Simulation summary

* rock-salt TiC [Fm-3m]: DFT (PBE) V/N 10.2 Å3/atom [measured: volume = 10.13 Å³/atom (diffraction)]
* NiAl2 [Immm, #71], -0.8% isotropic strain within the (001) plane: DFT (PBEsol) V/N 13.1 Å3/atom
* 21R-SiC, -1.6% isotropic strain within the (0001) plane: PET-MAD-S 1.6 (machine-learned potential) V/N 10.1 Å3/atom [measured: unstrained SiC (P3m1): volume = 10.33 Å³/atom (diffraction)]
* Ni2Ge3 [P-3m1]: revPBE V/N 15.6 Å3/atom
* SiO2 [P3_121, #152], +3.6% isotropic strain within the (0001) plane: DFT-LDA V/N 13.2 Å3/atom [measured: unstrained SiO2 (P3221): volume = 12.54 Å³/atom (diffraction)]
* body-centered cubic Ti: GFN1-xTB (tight binding) V/N 17.8 Å3/atom [measured: volume = 17.68 Å³/atom (298 K, diffraction)]
* KLiAu2S2 [Amm2], +0.8% biaxial strain in the (001) plane: r²SCAN+D3(BJ)-ATM V/N 24.2 Å3/atom
* Li2PbNSb [P4/mmm]: PET-OMAD-S (machine-learned potential) V/N 17.8 Å3/atom
* AuAg3 [Cmmm, #65], +3% uniaxial strain parallel to [001]: EAM (force field) V/N 17.0 Å3/atom
* Zr2O3S [Pmm2, #25], +1% isotropic strain within the (001) plane: DFT (PBE) V/N 17.1 Å3/atom
* ordered Ge0.125Si0.875 [C2/m, #12], +1.5% isotropic strain within the (010) plane: MACE-MPA-0 (machine-learned potential) V/N 21.2 Å3/atom
* SnSi7 [Pm]: DFT (PBEsol) V/N 21.5 Å3/atom
* ordered ScTe0.5Se0.5 [P3m1, #156], +1.6% isotropic strain within the (0001) plane: r²SCAN+D3(BJ) V/N 25.1 Å3/atom
* Li2NbOsO6 [R3]: DFT (PBEsol) (remark: doubtful) V/N 10.3 Å3/atom
* ordered Cd0.5Zn0.5Se0.5Te0.5 [P3m1, #156]: DFT (PBEsol) V/N 28.1 Å3/atom
* MnCoPt3Ni3 [P-4m2, #115]: SevenNet-l3i5 (machine-learned potential) V/N 13.0 Å3/atom
* A15 Mo3Si: r2SCAN meta-GGA V/N 14.6 Å3/atom [measured: volume = 14.61 Å³/atom (diffraction)]
* ordered Si0.125Ge0.875 [Amm2, #38], -1% uniaxial strain parallel to [010]: Tersoff (force field) V/N 22.1 Å3/atom
* elpasolite Cs2AgInCl6: PET-OMAD-S (machine-learned potential) V/N 28.0 Å3/atom [measured: volume = 28.68 Å³/atom (213 K, diffraction)]
* MoWO5 [Amm2, #38]: DFT (PBEsol) V/N 13.0 Å3/atom
* TiGe [P63/mmc]: r2SCAN meta-GGA V/N 17.9 Å3/atom
* PbGe [F-43m, #216]: r²SCAN+rVV10 V/N 31.4 Å3/atom
* Cu2InGaO4 [Pmma], +3% uniaxial strain along [001]: SevenNet-0+D3(BJ) (machine-learned potential) V/N 12.7 Å3/atom
* ZrSi2O6 [C222, #21]: DFT (PBEsol) V/N 17.2 Å3/atom
* CoPt2Ni [Cm], -1% uniaxial strain along [100]: DFT (PBEsol) V/N 12.9 Å3/atom
* ordered ZnS0.5Se0.5 [P-4m2, #115]: r2SCAN meta-GGA V/N 21.1 Å3/atom
* ordered HgTe0.5S0.5 [P4/mmm, #123], pressure: 1 GPa: DFT (PBEsol) V/N 23.7 Å3/atom
* V3Rh [Pm-3n]: DFT (PBE) V/N 13.6 Å3/atom [measured: volume = 13.54 Å³/atom (diffraction)]
* SnTiS4 [P-3m1]: PBE+D3(BJ) V/N 20.4 Å3/atom
* Sn3C [P3m1, #156]: TPSS (remark: doubtful) V/N 23.8 Å3/atom
* ordered PbZr0.5Ti0.5O3 [P4/mmm, #123]: DFT (PBE) V/N 13.6 Å3/atom
* LaScSi2O7 [C2, #5]: DFT (PBEsol) V/N 12.7 Å3/atom